DFT results

Calculations on the (0001) surface of TaNi3 [R-3m] (6.4 Å film) with optB88-vdW yield a WF of 4.64 eV.

With GGA-PBEsol, we obtain for the (100) surface of YPt2Cu [I4/mmm] (8.2 Å film) a WF of 3.82 eV.

Calculations on the Co₅CuGa₄(110) surface [P4/mmm] (6.0 Å thick film) with GGA-PBEsol yield a WF of 4.90 eV.

Calculations on the hcp calcium metal(0001) surface (12.8 Å thick film) with HSE yield a WF of 3.15 eV. As measured, Ca (Fm-3m) has a work function of 2.87 eV.